Calculated properties

With r2SCAN, we obtain for Hf_Sc in Sc2O2S (scandium oxysulfide) in P6_3/mmc (1-in-12 replacement) (remark: doubtful) a total spin magnetic moment of the cell of 0.000 μ_B and a largest on-site spin moment of 0.000 μ_B.

Calculations on a (110)-oriented ordered Mg0.5Zn0.5O surface in P4/mmm (film 4.2 angstroms in thickness) with PBE+D3 (remark: doubtful: it includes the strain energy of another functional's geometry) yield a specific surface energy of 1.07 J m⁻².

Calculations on a (11-20) film of AlBN2 (about 7 Å thick (on the ordered crystal's own axes)) with PBE yield an electron affinity of 2.49 eV.

With r²SCAN+D3(BJ)+SOC, we obtain for ordered WGe0.5Si1.5 in Cmmm an electronic density of states near the Fermi level (within about 0.4 eV) of 0.130 states/eV per atom.

With PBEsol, we obtain for a neutral Se vacancy (site 2 of 4) in TiSnSe4 in P3m1 (24-atom cell) a theoretical E_gap (HOMO-LUMO) of 0.000 eV.

With PBE+D3(BJ), we obtain for Vac_Te^× (site 1 of 4) in TiMo3S4Te4 in P3m1 (36-atom simulation cell, with respect to the elemental phases) a defect formation enthalpy ΔHf of 0.91 eV.

Calculations on the (010) surface of HfSnO4 in Cmmm (13.8 Å film) with PBE yield a mean nearest-neighbour distance of 2.036 Å, a height difference between the highest and lowest nuclei in the film of 13.29 Å and a shortest interatomic distance of 1.974 Å.

Calculations on Hg_Ir in A15 Ti3Ir in Pm-3n (1-in-8 replacement) with r2SCAN (remark: doubtful: it includes the strain energy of another functional's geometry) yield an energy of substitution of 1.77 eV.

Calculations on AlI3O9 in P6_3 with r2SCAN (remark: doubtful) yield a harmonic average of the effective mass of holes over crystal directions of 4.306 m0.

Calculations on Vac_Se^× in Cd3SSeTe in P3m1 (-1.5% biaxial strain in the (0001) plane of the ordered structure, 24-atom supercell, referenced to the pure elements) with PBEsol+D3(BJ) (remark: doubtful: it includes the strain energy of another functional's geometry) yield a defect formation enthalpy ΔHf of 3.06 eV.

Calculations on ordered CdS0.75Se0.25 in P-43m with PBE+D3(BJ) yield a theoretical maximum bandgap in the neighbourhood of the Fermi energy of 0.884 eV and a theoretical E_gap (HOMO-LUMO) of 0.884 eV.

With HSE06, we obtain for Sn4Si3GeO16 in Imm2 (remark: doubtful: it includes the strain energy of another functional's geometry) a mixing enthalpy with respect to Immm SnGeO4 and Immm SnSiO4 of -5.301 meV per atom.

Calculations on a (100)-oriented Ga6P3Sb2As surface in C2 (film 18.4 angstroms in thickness) with PBEsol (remark: doubtful: it includes the strain energy of another functional's geometry) yield a specific surface energy of 0.62 J m⁻².

Calculations on a two-dimensional structure of As4P3Br3 in Cm (thickness 1 layer) with HSE06@PBE (remark: doubtful) yield an electron affinity of 4.20 eV.

In experiments on MgZn3O4 (alloy, P63mc), the band gap is 3.83 eV (film, optical absorption). Calculations on Al substituting for Zn in MgZn3O4 in P-43m (1 in 12) with BLYP+D3 yield a theoretical maximum bandgap in the neighbourhood of the Fermi energy of 1.551 eV and a theoretical E_gap (HOMO-LUMO) of 0.000 eV.

With r2SCAN, we obtain for Vac_K^× in B2 potassium bromide (32-atom supercell) an avg. 1NN radial relaxation around the defect (+ outward, − inward) of 0.109 Å and a maximum displacement of a host atom from its unrelaxed position of 0.222 Å.

Calculations on the (11-20) surface of Si2CGe in R3m (10.0 Å film) with PBE yield a vacuum work function of 4.43 eV.

Calculations on a two-dimensional structure of 4H-cadmium iodide in P6_3mc (layer count 2) with LDA yield an electron affinity of 4.13 eV.

With PBEsol, we obtain for the (010) surface of GaAl2P3 in Imm2 (11.6 Å film) an electron affinity of 4.41 eV.

With PBE, we obtain for a (0001) thin film of K (potassium) (≈8 Å thick, K → Cs substitution at the outermost K sites) a mean nearest-neighbour distance of 4.675 Å and a geometric thickness (center to center of the outermost atoms) of 4.703 Å.

Calculations on Vac_Se^× in ordered CdSe0.5Te0.5 in P-4m2 (32-atom simulation cell, with respect to the elemental phases) with PET-OMAD-S (machine-learned potential) yield a defect formation enthalpy ΔHf of 2.67 eV.

Calculations on TiGe3O8 in P3m1 with PBEsol yield a mean clamped-ion dielectric constant of 2.520, a mean long-wavelength refractive index of 1.587 and a ne − no of 0.000.

With PBEsol, we obtain for ordered LaAl0.5Ga0.5O3 in R-3 a static k value of 29.8.

Calculations on GaAl2N3 in Cmc21 with r2SCAN yield an a-axis lattice constant of 3.132 Å, a lattice constant b of 16.26 Å, a unit-cell edge length c of 5.055 Å, a density of 4.275 g/cm^3, a mean nearest-neighbour distance of 1.895 Å and a mean interatomic distance between gallium and its 4 nearest neighbouring atoms of 1.944 Å.